Compound  Symmetry  System  Method  Remark  Result  experiment
Ta2VO6  P42/mnm  Na substituting for V, 1 in 4  r²SCAN  not the ground state  unit-cell parameter a 4.765 angstrom; lattice parameter c 9.184 angstrom; average nearest-neighbor distance at the 6-coordinate dopant site 2.222 angstrom; change in cell volume per atom 0.510 %  -
V3S5  P-1  -  GGA-PBEsol  -  unit-cell parameter a 5.533 angstrom; length of lattice vector b 6.629 angstrom; lattice parameter c 7.760 angstrom  -
Cr5S8  C2/m  -  r²SCAN  not the ground state  unit-cell parameter a 11.17 angstrom; length of lattice vector b 6.871 angstrom; lattice parameter c 8.079 angstrom  -
La3In2  Immm  -  r²SCAN  -  unit-cell parameter a 5.324 angstrom; length of lattice vector b 7.433 angstrom; lattice parameter c 8.144 angstrom; volumetric mass density 6.661 g/cm³; average nearest-neighbor distance 3.137 angstrom; shortest interatomic distance 2.961 angstrom  -
CdAl4As4Se  R3m  -  r²SCAN  -  unit-cell parameter a 4.051 angstrom; lattice parameter c 50.34 angstrom  -
zincblende BeS  F-43m  Ge_S, 1 in 27  r²SCAN  -  unit-cell parameter a 4.884 angstrom; average nearest-neighbor distance at the 4-coordinate dopant site 2.271 angstrom; change in cell volume per atom 0.968 %  -
KSr2BiO5  Immm  -  HSE  -  unit-cell parameter a 4.199 angstrom; length of lattice vector b 6.243 angstrom; lattice parameter c 11.59 angstrom; volumetric mass density 5.501 g/cm³; average nearest-neighbor distance 2.272 angstrom; average nearest-neighbor distance around Sr (CN = 7) 2.606 angstrom  -
K3CuC4N4  R3c  As_C (2-fold site), 1 in 8  r²SCAN  -  unit-cell parameter a 9.817 angstrom; lattice parameter c 17.15 angstrom; ⟨dNN⟩ at the dopant site 1.678 angstrom; change in cell volume per atom 4.280 %  -
Si-III  -  Cd_Si, 1 in 64  r²SCAN  -  unit-cell parameter a 6.656 angstrom; average nearest-neighbor distance at the 4-coordinate dopant site 2.616 angstrom; change in cell volume per atom 0.418 %  -
rocksalt MnN  Fm-3m  Nb_Mn, 1 in 16  r²SCAN  not the ground state  unit-cell parameter a 4.218 angstrom; average nearest-neighbor distance at the 6-coordinate dopant site 2.172 angstrom; change in cell volume per atom 1.581 %  -
C15 NbCo2  Fd-3m  Mg_Nb, 1 in 8  r²SCAN  -  unit-cell parameter a 6.776 angstrom; average nearest-neighbor distance at the 16-coordinate dopant site 2.831 angstrom; change in cell volume per atom 4.650 %  -
rocksalt GaN  -  Cr_Ga, 1 in 27  HSE  -  unit-cell parameter a 4.208 angstrom; average nearest-neighbor distance at the 6-coordinate dopant site 2.101 angstrom; change in cell volume per atom -0.097 %  -
NiAl2O4  I4_1/amd  Be_Ni, 1 in 4  GGA-PBEsol  -  unit-cell parameter a 5.627 angstrom; lattice parameter c 8.034 angstrom; average nearest-neighbor distance at the 4-coordinate dopant site 1.761 angstrom; change in cell volume per atom -3.136 %  -
TaCo2Ni  -  thin (100)-oriented layer, about 9 Å thick  GGA-PBEsol  -  unit-cell parameter a 3.592 angstrom; length of lattice vector b 7.327 angstrom; average nearest-neighbor distance 2.473 angstrom; thickness between the outermost atoms 7.168 angstrom  -
Cr3Si-type Nb3Rh  -  Sn_Rh, 1 in 8  r²SCAN  -  unit-cell parameter a 5.166 angstrom; average nearest-neighbor distance at the 12-coordinate dopant site 2.921 angstrom; change in cell volume per atom 1.022 %  -
Sc3In3Ga2N8  Pm  -  r²SCAN  -  unit-cell parameter a 5.924 angstrom; length of lattice vector b 3.445 angstrom; lattice parameter c 11.03 angstrom  -
Pd3Te4  I4_1/amd  Cu_Pd (4-fold site), 1 in 12  r²SCAN  -  unit-cell parameter a 7.936 angstrom; lattice parameter c 11.26 angstrom; average nearest-neighbor distance at the 4-coordinate dopant site 2.578 angstrom; change in cell volume per atom -0.361 %  -
Au4InSn5  C2/m  Ag_Au (next to 2 In and 4 Sn), 1 in 20  GGA-PBEsol  -  unit-cell parameter a 8.507 angstrom; length of lattice vector b 15.64 angstrom; lattice parameter c 4.347 angstrom; change in cell volume per atom -0.064 %  -
LaPdAs  P6_3/mmc  -  r²SCAN  -  unit-cell parameter a 4.405 angstrom; lattice parameter c 8.009 angstrom  -
TaPtSi  Pnma  -  r²SCAN  -  unit-cell parameter a 6.434 angstrom; length of lattice vector b 3.801 angstrom; lattice parameter c 7.397 angstrom; volumetric mass density 14.84 g/cm³; average nearest-neighbor distance 2.471 angstrom; average nearest-neighbor distance around Si (CN = 9) 2.599 angstrom  a = 6.399, b = 3.815, c = 7.367 Å (powder XRD, on the paper's own axes)
YCoGe  P4/nmm  -  GGA-PBEsol  -  unit-cell parameter a 3.987 angstrom; lattice parameter c 6.599 angstrom  -
nine-layer rhombohedral BaRuO3  -  Se_O (site 1 of 2), 1 in 18  r²SCAN  -  unit-cell parameter a 5.847 angstrom; lattice parameter c 21.99 angstrom; average nearest-neighbor distance at the 2-coordinate dopant site 2.390 angstrom; change in cell volume per atom 6.121 %  -
LaYPd2In4  Amm2  -  r²SCAN  -  unit-cell parameter a 7.484 angstrom; length of lattice vector b 4.592 angstrom; lattice parameter c 10.68 angstrom; volumetric mass density 8.141 g/cm³; average nearest-neighbor distance 2.842 angstrom; shortest interatomic distance 2.767 angstrom  -
Ni2Cu4Al9  P-3m1  Fe substituting for Ni, 1 in 6  r²SCAN  -  unit-cell parameter a 4.085 angstrom; lattice parameter c 14.72 angstrom; average nearest-neighbor distance at the 11-coordinate dopant site 2.526 angstrom; change in cell volume per atom 0.066 %  -
CaAgZnSi2  I-4m2  Mg_Ag, 1 in 5  r²SCAN  -  unit-cell parameter a 4.198 angstrom; lattice parameter c 10.55 angstrom; average nearest-neighbor distance at the 4-coordinate dopant site 2.594 angstrom; change in cell volume per atom 1.028 %  -
LaNiGe  P4/nmm  -  r²SCAN  -  unit-cell parameter a 4.271 angstrom; lattice parameter c 6.882 angstrom; volumetric mass density 7.147 g/cm³; average nearest-neighbor distance 2.641 angstrom; shortest interatomic distance 2.469 angstrom  -
RbKAu2S2  Amm2  Ag_Au, 25% Ag  HSE  -  unit-cell parameter a 6.684 angstrom; length of lattice vector b 6.571 angstrom; lattice parameter c 8.207 angstrom; average nearest-neighbor distance at the 2-coordinate dopant site 2.366 angstrom; change in cell volume per atom -1.375 %  -
GaAlPSb  P-4m2  Si_P (next to 4 Al), 1 in 8  r²SCAN  -  unit-cell parameter a 4.091 angstrom; lattice parameter c 11.78 angstrom; average nearest-neighbor distance at the 4-coordinate dopant site 2.440 angstrom; change in cell volume per atom 0.612 %  -
V4Ni2P3  -  thin (010)-oriented layer, about 10 Å thick ({10-10} on the underlying hexagonal axes)  GGA-PBEsol  -  unit-cell parameter a 3.342 angstrom; length of lattice vector b 5.989 angstrom; average nearest-neighbor distance 2.287 angstrom; thickness between the outermost atoms 8.997 angstrom  -
ThOPo  P4/nmm  I_Po, 1 in 8  GGA-PBEsol  -  unit-cell parameter a 4.037 angstrom; lattice parameter c 8.761 angstrom; average nearest-neighbor distance at the 8-coordinate dopant site 3.440 angstrom; change in cell volume per atom -0.389 %  -
PtPd2Te6  P-3m1  Br substituting for Te (site 2 of 3), 1 in 24  r²SCAN  -  unit-cell parameter a 4.058 angstrom; lattice parameter c 15.98 angstrom; average nearest-neighbor distance at the 3-coordinate dopant site 2.816 angstrom; change in cell volume per atom 0.442 %  -
Pb3SnS4  Amm2  -  r²SCAN+rVV10  -  unit-cell parameter a 8.416 angstrom; length of lattice vector b 4.116 angstrom; lattice parameter c 11.71 angstrom  -